Within r2SCAN+rVV10, wurtzite AlSb is found to have an atomic volume of 29.2 Å³/atom. Experiment gives AlSb (F-43m) a volume of 28.86 Å³/atom (diffraction).
Within r²SCAN, ZrSiO [P4/nmm] is found to have an atomic volume of 13.2 Å³/atom.
LiGaAs4 [F222] was studied in r2SCAN+rVV10, where its atomic volume equals 22.1 Å³/atom.
Co2TaGa [Fm-3m] was studied in r²SCAN, where its atomic volume equals 12.9 Å³/atom. Measurements on it find a volume of 12.99 Å³/atom (diffraction).
Within r²SCAN, hafnium tantalum oxide (HfTa2O7) [Pnna] is found to have an atomic volume of 12.2 Å³/atom.
tantalum bismuth oxide (Ta6Bi2O) [P-4m2] was studied in r2SCAN+rVV10, where its atomic volume equals 17.8 Å³/atom.
Within r2SCAN0, sodium holmium fluoride (NaHoF4) [I4/mcm] is found to have an atomic volume of 12.8 Å³/atom.
SrGa2Ge2As2 [R-3m] was studied in r2SCAN+rVV10, where its atomic volume equals 23.6 Å³/atom.
Within r²SCAN, cesium zinc aluminum arsenide (CsZnAlAs2) [I-4m2] is found to have an atomic volume of 26.2 Å³/atom.
Within HSE06, monoclinic wolframite NbScO4 is found to have an atomic volume of 11.6 Å³/atom.
InKSb3P [Pnma] was studied in r²SCAN, where its atomic volume equals 32.4 Å³/atom.
Within r2SCAN+rVV10, Tl5VO5 [P21] is found to have an atomic volume of 20.2 Å³/atom.
Within r2SCAN+rVV10, Cd8Te7Se [F-43m] is found to have an atomic volume of 33.8 Å³/atom.
LiZr2Ir2CuSn2 [R3m] was studied in r2SCAN+rVV10, where its atomic volume equals 16.7 Å³/atom.
UB12 [Fm-3m] was studied in r²SCAN, where its atomic volume equals 8.0 Å³/atom. In the lab, it shows a volume of 8.01 Å³/atom (diffraction).
Within HSE06, Nb7Ti4Zr7TlCs4O42 [P1] is found to have an atomic volume of 17.3 Å³/atom.
Within r²SCAN, SF7B [Pnma] is found to have an atomic volume of 13.3 Å³/atom. Measurements on it find a volume of 13.77 Å³/atom (diffraction).
Within r2SCAN+D4, plutonium telluride (Pu2Te5) [Cmcm] is found to have an atomic volume of 30.3 Å³/atom.
LaTiN2 [P4/nmm] was studied in r2SCAN+rVV10, where its atomic volume equals 14.2 Å³/atom.
Within r2SCAN+rVV10, Mg2InSbTe2 [R3m] is found to have an atomic volume of 32.1 Å³/atom.
Within r2SCAN+rVV10, bismuth mercury tantalum fluoride (Bi2Hg3TaF12) [P-1] is found to have an atomic volume of 17.5 Å³/atom.
Within r²SCAN, ScAg3In2 intermetallic [P6_3/mmc] is found to have an atomic volume of 19.9 Å³/atom.
Within r²SCAN, Zn4TeO7 [F-43m] is found to have an atomic volume of 13.1 Å³/atom.
ThBi2La3HO3 [Pmm2] was studied in HSE06, where its atomic volume equals 21.7 Å³/atom.
YHfONTe [P-3m1] was studied in r²SCAN, where its atomic volume equals 17.6 Å³/atom.
Mg2ZnV2O8 [I-4] was studied in HSE06, where its atomic volume equals 11.4 Å³/atom.
Ca5IBr4F5 [P4/n] was studied in r2SCAN+rVV10, where its atomic volume equals 21.0 Å³/atom.
Within r²SCAN, La2Cu3Ga5 intermetallic [P4mm] is found to have an atomic volume of 18.7 Å³/atom.
WMo intermetallic [Cmmm] was studied in r²SCAN, where its atomic volume equals 15.8 Å³/atom.
In2AgAsTe2 [I-4m2] was studied in r2SCAN+rVV10, where its atomic volume equals 31.6 Å³/atom.
Cu2N4H12SO4 [P-42_1c] was studied in r2SCAN+U, where its atomic volume equals 9.4 Å³/atom.
CaGeN2 [R-3m] was studied in r2SCAN+rVV10, where its atomic volume equals 11.1 Å³/atom.